Computed values

crystal  space group  theory  formation energy per atom [eV atom⁻¹]  observed
aluminum fluoride  P6/mmm  r²SCAN+rVV10  -3.89  AlF3 (R-3c): formation enthalpy = -1504 kJ/mol (298 K)
Co2YPrI  P-6m2  GGA-PBEsol  -0.59  -
PtLaSi3  I4mm  r2SCAN meta-GGA  -0.88  -
LuLaTe3  Fddd  r²SCAN+rVV10  -1.64  -
rock-salt aluminum nitride  -  r²SCAN+rVV10  -1.53  AlN (wurtzite, P63mc): formation enthalpy = -318.4 kJ/mol (300 K)
RhGe2  Cmce  r2SCAN meta-GGA  -0.31  -
Rb3GaTe3  C2/m  r2SCAN meta-GGA  -1.06  -
Sn4Sr3Se7  C2  r²SCAN+rVV10  -1.26  -
MgLu2Te4  Fd-3m  r²SCAN+rVV10  -1.40  -
ZnPtBa  P4/nmm  r²SCAN+rVV10  -0.67  -
RhGaO3  R-3  r2SCAN meta-GGA  -1.43  -
beta-Sn  I41/amd  r2SCAN meta-GGA  0.13  Sn (gray, Fd-3m): formation enthalpy = -2.1 kJ/mol (298 K, relative to white Sn)
thallium magnesium fluoride fluoroperovskite  -  r2SCAN meta-GGA  -3.07  -
β-lithium nitride  -  GGA-PBEsol  -0.41  Li3N (P6/mmm): formation enthalpy = -39.42 kcal/mol (298.15 K, weighted mean of two determinations, solution calorimetry)
Al6SrBa  Amm2  BEEF-vdW  -0.22  -
Sn4Ir4K3  I-43m  r²SCAN+rVV10  -0.18  -
PrCo2B2  I4/mmm  r2SCAN meta-GGA  -0.44  -
ThBaNaF7  P21/m  r2SCAN meta-GGA  -4.08  -
Bi5Rb4Te10  R-3m  r2SCAN meta-GGA  -0.61  -
KBr2F  P-6m2  r2SCAN meta-GGA  -1.45  -
C15 Cu2Mg  -  r2SCAN meta-GGA  -0.13  formation enthalpy = -33.9 kJ/mol (Cu2Mg type (C15), 298 K)
BiRhPu  F-43m  r2SCAN meta-GGA  -0.62  -
KH3F4  R-3c  r²SCAN+rVV10  -2.11  formation enthalpy = -1577 kJ/mol, or -2.043 eV/atom (298.15 K, National Bureau of Standards evaluated thermochemical data)
Al2Pt5Zr  P4/mmm  r2SCAN meta-GGA  -1.06  -
ThAcN2  R-3m  GGA-PBE  -1.34  -
Rh3Os  R-3m  GGA-PBE  0.02  -
zirconium monosulfide  P4/nmm  GGA-PBE  -1.48  -
Ti5Mg2N8  C2/m  r2SCAN meta-GGA  -1.52  -
PbTlZr2N  P3m1  r2SCAN meta-GGA  -0.75  -
Hf2NbN3  P63/mmc  r2SCAN meta-GGA  -1.65  -
K3BrCl2  I4/mmm  r²SCAN+rVV10  -2.18  -
PbRu2Er2  Cmmm  GGA-PBEsol  -0.31  -